DFT results

With r2SCAN+rVV10, we obtain for BaCdPb (No. 194) a cell volume per atom of 34.7 Å^3/atom.

With r2SCAN+rVV10, we obtain for dipotassium diselenide (No. 194) a cell volume per atom of 33.0 Å^3/atom.

With DFT-r2SCAN, we obtain for CsCl-type ScRh a cell volume per atom of 16.6 Å^3/atom. Experimentally, it has a volume of 16.45 Å³/atom (diffraction).

With r2SCAN+rVV10, we obtain for Li2HfI6 (No. 148) a cell volume per atom of 33.8 Å^3/atom.

With DFT-HSE06, we obtain for pyrite-type osmium disulfide (No. 205) a cell volume per atom of 14.7 Å^3/atom. Experimentally, it has a volume of 14.79 Å³/atom (diffraction).

With DFT-r2SCAN, we obtain for InBO2 (R-3m) a cell volume per atom of 18.9 Å^3/atom.

With DFT-PBE, we obtain for Be2Ti3N4 (No. 166) a cell volume per atom of 8.7 Å^3/atom.

With DFT-r2SCAN, we obtain for Li5TaO5 (No. 12) a cell volume per atom of 9.7 Å^3/atom.

Calculations on TlAs (No. 166) with DFT-r2SCAN yield a cell volume per atom of 26.8 Å^3/atom.

With DFT-r2SCAN, we obtain for HfTaNb4 (P2/m) a cell volume per atom of 18.7 Å^3/atom.

Calculations on Li5Pd4 (No. 164) with DFT-r2SCAN yield a cell volume per atom of 13.3 Å^3/atom.

Calculations on Lu2CI2 (No. 166) with r2SCAN+rVV10 yield a cell volume per atom of 25.2 Å^3/atom.

With HSE06+D3, we obtain for Ba2BiInSe5 (No. 36) a cell volume per atom of 29.0 Å^3/atom. Measurements on it find a volume of 30.29 Å³/atom (293 K, diffraction).

With r2SCAN+rVV10, we obtain for In3AsTe3 (No. 160) a cell volume per atom of 33.5 Å^3/atom.

Calculations on Zr2CuZn (No. 225) with DFT-r2SCAN yield a cell volume per atom of 17.9 Å^3/atom.

Calculations on YAsSe (P4/nmm) with DFT-r2SCAN yield a cell volume per atom of 22.3 Å^3/atom.

Calculations on NaPtP (P-6m2) with DFT-PBEsol yield a cell volume per atom of 19.9 Å^3/atom.

Calculations on CaMg5TlF (No. 129) with r2SCAN+rVV10 yield a cell volume per atom of 21.6 Å^3/atom.

With DFT-r2SCAN, we obtain for Cs2PtP2 (No. 139) a cell volume per atom of 44.8 Å^3/atom.

Calculations on ScPt2Si (No. 63) with r2SCAN+rVV10 yield a cell volume per atom of 15.7 Å^3/atom.

With DFT-r2SCAN, we obtain for AcOsSi3 (No. 107) a cell volume per atom of 19.2 Å^3/atom.

Calculations on Hg3TiMoO2F8 (P-1) with DFT-r2SCAN yield a cell volume per atom of 17.3 Å^3/atom.

With r2SCAN+rVV10, we obtain for Ra2SrCl6 (No. 164) a cell volume per atom of 32.5 Å^3/atom.

Calculations on NaY(CN2)2 (No. 166) with DFT-r2SCAN yield a cell volume per atom of 14.3 Å^3/atom.